- MgTl2O2 [#166]: rev-vdW-DF2 calculated smallest direct gap 1.196 eV
- TiAl3-type VPt3: HSE volume 14.9 Å³/atom [measured: volume = 14.58 Å³/atom (diffraction)]
- VTiCN [R3m]: r²SCAN volume 9.3 Å³/atom
- CdAgCu [#107]: HISS+SOC volume 16.6 Å³/atom